First-principles data

We ran rSCAN on Zn4MgS3Se2 [R3m] and found that its hole conductivity effective mass (directional harmonic mean) is 0.417 m0.

We ran rigid-ion Morse (force field) on brookite TiO2 (+1.6% isotropic strain within the (010) plane) and found that its average volume per atom is 11.0 A^3/atom. Measurements on unstrained TiO2 (Pbca) find a volume of 10.72 Å³/atom (diffraction).

When 2H-SnS2 [P-3m1] (-3.6% uniaxial strain along [1-100]) is calculated with PET-OMAD-S+D3(BJ) (machine-learned potential), the strain energy is 9.512 meV atom⁻¹ and the uniaxial tensile stress (negative in compression) is -4.177 GPa.

When the Co-Ag-Cu compound Co5AgCu2 [Pm] (+1.6% isotropic strain within the (100) plane) is calculated with EAM (force field), the strain energy is 3.853 meV atom⁻¹ and the avg. in-plane stress (+ = tension) is 3.124 GPa.

We ran GGA-PBEsol on the Ag-Cu-Sn compound Ag2CuSn [Pmn2_1] (under 15 GPa pressure) and found that its average volume per atom is 15.1 A^3/atom.

We ran r²SCAN on Ni3SO6 [R-3] and found that its maximum atom-resolved spin moment is 1.650 μB.

When SrCaCu2O4 [I4/mmm] (+0.5% biaxial strain in the (001) plane) is calculated with GGA-PBE, the DOS near E_F (about ±0.2 eV) is 0.193 states/eV per atom and the strain energy is 0.456 meV atom⁻¹.

When the Ni-Pt compound NiPt2 [Fm-3m] is calculated with MACE-MPA-0 (machine-learned potential), the Hill shear modulus is 20.11 GPa, the polycrystalline Young's modulus (Hill) is 58.12 GPa, the C11 is 198.4 GPa, the C12 is 164.4 GPa and the C44 is 22.48 GPa.

When In2PSb [P-4m2] (P-4m2 order with 50% unlike pairs) is calculated with GGA-PBE, the average volume per atom is 31.1 A^3/atom.

We ran PET-OMat-S (machine-learned potential) on the Cr-Fe-Ni compound CrFe2Ni [P4mm] (remark: without LO-TO splitting) and found that its highest phonon wavenumber at q = 0 (without LO–TO splitting) is 305 1/cm.

We ran PET-OMat-S (machine-learned potential) on Pd3Ca2Ba2HgO8 [P4/mmm] and found that its Hill shear modulus is 27.98 GPa, its polycrystalline Young's modulus (Hill) is 75.68 GPa, its C11 is 201.6 GPa, its C12 is 71.75 GPa, its C13 is 35.94 GPa and its C33 is 117.2 GPa.

When VSiCSn [Pmm2] is calculated with GGA-PBE (remark: not the ground state), the spin polarization around the Fermi energy is 3.52 % and the maximum atom-resolved spin moment is 1.359 μB.

We ran PW91 on the Ba-Zn-Ga compound BaZn2Ga2 [P4/nmm] and found that its average volume per atom is 22.6 A^3/atom.

When MgZn2Se3 (magnesium zinc selenide) [P3m1] is calculated with GGA-PBE, the average volume per atom is 24.7 A^3/atom.

We ran GGA-PBEsol on In7P6As [R3m] (+0.8% isotropic strain within the (0001) plane) and found that its average volume per atom is 26.1 A^3/atom.

We ran PET-OMAD-S (machine-learned potential) on MoIrGe2 (molybdenum iridium germanide) [P2_1] (remark: without LO-TO splitting) and found that its highest phonon wavenumber at q = 0 (without LO–TO splitting) is 295 1/cm.

When ZrHfGe2O8 [C2/m] (+1% [010] uniaxial strain) is calculated with MACE-MPA-0 (machine-learned potential), the strain energy is 0.985 meV atom⁻¹ and the uniaxial tensile stress (negative in compression) is 2.753 GPa.

We ran r²SCAN on Ru2B3 (ruthenium boride) [P6_3/mmc] (+2% isotropic strain within the (10-10) plane) and found that its DOS near E_F (about ±0.2 eV) is 0.212 states/eV per atom, its strain energy is 15.35 meV atom⁻¹ and its avg. in-plane stress (+ = tension) is 12.70 GPa.

When Co3NiSi8 (cobalt nickel silicide) [C2/m] (-1% [010] uniaxial strain) is calculated with GGA-PBEsol, the DOS near E_F (about ±0.4 eV) is 0.278 states/eV per atom, the strain energy is 0.859 meV atom⁻¹ and the uniaxial tensile stress (negative in compression) is -2.058 GPa.

We ran rVV10 on β-BiI and found that its theoretical energy gap is 0.42 eV. When it is measured, the band gap is 0.12 eV (at 316 K, by angle-resolved photoemission, on a single crystal).

We ran r²SCAN on CuAu-type PtNi (spin-unpolarized) and found that its total energy relative to the FM-initialised calculation is 134.4 meV per Ni atom.

When SrBF4I [F-43m] is calculated with PET-MAD-S 1.6 (machine-learned potential), the average volume per atom is 17.5 A^3/atom.

We ran GGA-PBE on zinc-blende BiGa [F-43m] and found that its compression modulus is 36 GPa.

We ran r²SCAN on B6N5As [Cm] (under 8 GPa pressure) and found that its d_max from As to its first coordination shell is 1.894 angstrom and its volumetric strain is -2.559 %.